Calculated properties

Calculations on Hf₂TiZn₅ (I4/mmm) with r2SCAN yield a width of hyperbolic range of 0.00 eV and a mean interband ε2 from 800 to 2500 nm of 36.
Calculations on Sc₃Hf₂Zr (P2₁/m) with r2SCAN yield a plasma frequency of 2.73 eV, a rms Fermi velocity of 2.17 ×10⁵ m/s, a resistivity times mean free path of 16.1 ×10⁻¹⁶ Ω m², a lowest plasma frequency of 2.55 eV, a highest plasma frequency of 2.96 eV and a resistivity times mean free path along best axis of 12.8 ×10⁻¹⁶ Ω m².
Calculations on YZn9In2 (R-3m) with r2SCAN yield a mean Bader basin volume (Y) of 16.7 Å³, a mean Bader basin volume (Zn) of 15.9 Å³ and a mean Bader basin volume (In) of 22.3 Å³.
Calculations on Cr₃NiN (P2₁/m) with r2SCAN yield a field gradient Vzz (Ni) of 2.21 ×10²¹ V/m², a field gradient's asymmetry (Ni) of 0.55, a quadrupole coupling size (Ni) of 8.67 MHz, a highest NQR line (Ni) of 4.55 MHz, a field gradient Vzz (N) of -0.65 ×10²¹ V/m² and a field gradient's asymmetry (N) of 0.93.
With r2SCAN+rVV10, we obtain for EuCd₂As₂ (P3̄m1) a net magnetic moment of 1.40 μB/atom. As measured, it has a saturation moment per atom of 1.42 μB (trigonal layered, in a saturating field, 2 K, SQUID magnetisation).
Calculations on Cs₂ZrBr₄F₂ (C2/m) with r2SCAN+rVV10 yield an electrons per atom (filled shells, F 2p) of 5.6 and a band centre from the valence band top (filled shells, F 2p) of -3.52 eV.
Calculations on TaW₃ (Cmmm) with r2SCAN yield a volume of 16.3 Å³/atom.
Calculations on SrMgAg₄Zn₂ (R3̄m) with r2SCAN yield a colour CIELAB (L*) of 92, a colour CIELAB (a*) of -8, a colour CIELAB (b*) of 24 and a colour CIELAB (C*) of 26.
With r2SCAN+U+rVV10, we obtain for Tl₃Mn₂Br₃Cl₄ (Immm) an electron density of states mass of 1.2 m_e, an effective density of conduction states at 300 K of 3.2e+19 per cm³, a distance to the next conduction band of its spin of 0.21 eV, a hole mass of 2.4 m_e, a hole density of states mass of 4.0 m_e and an effective density of valence states at 300 K of 2e+20 per cm³.
Calculations on K2PmScSe4 (P2/m) with r2SCAN+rVV10 yield a mean electron effective mass of 0.71 m_e.
With r2SCAN+rVV10, we obtain for Sr₃BrCl₅ (C2/m) an electrons per atom (filled shells, Br 4p) of 5.8, a band centre from the valence band top (filled shells, Br 4p) of -0.64 eV, an electrons per atom (filled shells, Cl 3p) of 5.8 and a band centre from the valence band top (filled shells, Cl 3p) of -1.23 eV.
With r2SCAN, we obtain for ScFeGa₂ (Cmcm) a nearest neighbours (Fe–Ga) of 2.45 Å and a nearest neighbours (Sc–Fe) of 2.81 Å.
With r2SCAN+U, we obtain for langasite-type Ba₃Fe₃TaSi₂O₁₄ an electrons per atom (filled shells, Si 3p) of 0.9, a band centre from the valence band top (filled shells, Si 3p) of -3.83 eV, an electrons per atom (filled shells, O 2p) of 5.2 and a band centre from the valence band top (filled shells, O 2p) of -2.25 eV.
Calculations on Li₂Ba₃V₂O₇Cl₄ (C2/m) with r2SCAN yield an electron density of states mass of 5.9 m_e, an effective density of conduction states at 300 K of 3.6e+20 per cm³, a distance to the next conduction band of 0.02 eV, a hole mass of 37 m_e, a hole density of states mass of 14 m_e and an effective density of valence states at 300 K of 1.4e+21 per cm³.
Calculations on Ga₂GeTe₄ (I4̄) with r2SCAN+rVV10 shifted to the HSE06 gap yield a theoretical onset above band gap of 1.03 eV, an onset of direct absorption at 10 per μm of 1.64 eV, a direct absorption at 589 nm of 26 per μm and an efficiency of an ideal solar cell 0.5 μm thick by direct absorption of 6.9 %.
Calculations on Zr₂Ni₉Ge (P4/mmm) with r2SCAN yield an interband ε2 (0.5 eV) of 15, an interband ε2 (0.75 eV) of 39, an interband ε2 (1 eV) of 46, an interband ε2 (1.25 eV) of 47, an interband ε2 (1.5 eV) of 50 and an interband ε2 (2 eV) of 33.